Computed values

[DFT-PBEsol] Fe3GaP in Pm-3m: formation enthalpy = 0.20 eV per atom
[PET-OMat-S (machine-learned potential)] RuCu in P-6m2, no. 187: formation enthalpy = 0.32 eV per atom
[MACE-MPA-0 (machine-learned potential)] InAlAsSb in P3m1, no. 156: formation enthalpy = -0.18 eV per atom
[DFT-r2SCAN] Pd2IrNiGe2 in P-6m2, no. 187 (remark: doubtful: it includes the strain energy of another functional's geometry): formation enthalpy = -0.24 eV per atom
[DFT-PBE] ordered CuTe0.5Se0.5 in P3m1, no. 156: formation enthalpy = -0.09 eV per atom
[MACE-MPA-0 (machine-learned potential)] KSrNbBiO6 in F-43m, no. 216: formation enthalpy = -2.24 eV per atom
[PBE+U] KMnSiO4 in P1, no. 1: formation enthalpy = -2.52 eV per atom
[PBE+U] Lu3Mn2O7 in I4/mmm, no. 139: formation enthalpy = -2.86 eV per atom
[DFT (LDA)] ZrO2 in C2/m, no. 12 (remark: doubtful: it includes the strain energy of another functional's geometry): formation enthalpy = -3.75 eV per atom [observed: ZrO2 (monoclinic, P21/c): formation enthalpy -1100 kJ/mol (298 K)]
[DFT-PBEsol] Sn3N4 in P31c, no. 159 (remark: doubtful): formation enthalpy = 0.23 eV per atom
[SevenNet-l3i5 (machine-learned potential)] Ru2AsSi in Fm-3m, no. 225: formation enthalpy = -0.22 eV per atom
[revPBE+D3] In2GaSb3 in I-4m2: formation enthalpy = -0.15 eV per atom
[PET-OMat-S (machine-learned potential)] Ca3Ag3PBi2 in P-6, no. 174: formation enthalpy = -0.60 eV per atom
[PET-OMAD-S (machine-learned potential)] SiS2 in P63/mmc (remark: doubtful: it includes the strain energy of another functional's geometry): formation enthalpy = -0.21 eV per atom [observed: SiS2 (Ibam): formation enthalpy -250 kJ/mol, or -0.88 eV/atom (298 K, thermochemical tables)]
[DFT-PBE] In5AlN6 in Cm, no. 8 (remark: doubtful: it includes the strain energy of another functional's geometry): formation enthalpy = -0.08 eV per atom
[DFT-r2SCAN] InAlO3 in R3c, no. 161 (remark: doubtful: it includes the strain energy of another functional's geometry): formation enthalpy = -2.56 eV per atom
[DFT-PBE] Ni4InGaSn2 in Pmmm, no. 47 (remark: doubtful: it includes the strain energy of another functional's geometry): formation enthalpy = -0.09 eV per atom
[DFT (LDA)] CdSnSb2 in I-42d, no. 122: formation enthalpy = 0.00 eV per atom
[DFT (LDA)] Cr3PbP in P-421m, no. 113 (remark: doubtful: it includes the strain energy of another functional's geometry): formation enthalpy = 0.36 eV per atom
[PET-MAD-S 1.6+D3(BJ) (machine-learned potential)] Ca2PbSnF8 in P4mm, no. 99: formation enthalpy = -3.27 eV per atom
[DFT-PBEsol] Li2CuAl3O6 in C2/m, no. 12 (remark: doubtful: it includes the strain energy of another functional's geometry): formation enthalpy = -2.41 eV per atom
[PET-MAD-S 1.6 (machine-learned potential)] In6GaN2As5 in R3m: formation enthalpy = -0.14 eV per atom
[DFT-r2SCAN] CoBi2SnO6 in R3, no. 146 (remark: doubtful: it includes the strain energy of another functional's geometry): formation enthalpy = -1.42 eV per atom
[r2SCAN+rVV10] Sr2TiNbO6 in P4/mmm, no. 123 (remark: doubtful: it includes the strain energy of another functional's geometry): formation enthalpy = -3.32 eV per atom